First-principles data

Formula; Symmetry; System; Method; Remark; Result; experiment
cubic MgCu5; F-43m, #216; Pb on the Mg site, sublattice concentration 1/4; revTPSS; -; density of states N(E) averaged over approximately EF ± 0.4 eV 0.340 states/eV per atom; -
LaYBiTe; R3m; (11-20) surface, 6.7 Å film; r2SCAN+SOC; -; density of states N(E) averaged over approximately EF ± 0.2 eV 0.474 states/eV per atom; -
tetragonal K2HgSnSe4; I-42m, #121; -; PET-MAD-S 1.6+D3(BJ) (machine-learned potential); -; volume 28 Å³ per atom; volume 28.27 Å³/atom (diffraction)
Th2NBiO; I-4m2; (100) surface, 6.1 Å film; DFT-r2SCAN; doubtful: it includes the strain energy of another functional's geometry; E_surf 1.4 J/m²; -
monoclinic YInI6; C2, #5; 2D form, 2-layer slab; HISS; -; CBM depth below vacuum 4.4 eV; -
tetragonal BaCrNiAs2; I-4m2, #119; neutral Cr-on-Ni antisite, calculated in a cell of 25 atoms; PBEsol+DMFT; -; "highest long-lived on-site d-electron moment in the paramagnetic (PM) phase 3.140 μB; largest instantaneous d-electron local moment 3.518 μB"; -
Zr2PdGe2; P4/mbm; (100) surface, 6.6 Å film; DFT-HSE06; doubtful: it includes the strain energy of another functional's geometry; E_surf 1.9 J/m²; -
cubic TaRuCoZn; F-43m, #216; (110) facet, 16.9 Å thin film; BLYP; doubtful: it includes the strain energy of another functional's geometry; E_surf 1.9 J/m²; -